Formula; Symmetry; experiment; Functional; Formation energy [eV per atom]
rock-salt NaF; Fm-3m; formation enthalpy = -571 kJ/mol (298 K); PET-OMat (a learned potential that was trained on PBE), at its own relaxed structure and not DFT's; -2.72
α-CdSO₄; Pmn2₁, #31; formation enthalpy = -933.2 kJ/mol (powder, standard thermochemical table); optB88-vdW; -1.46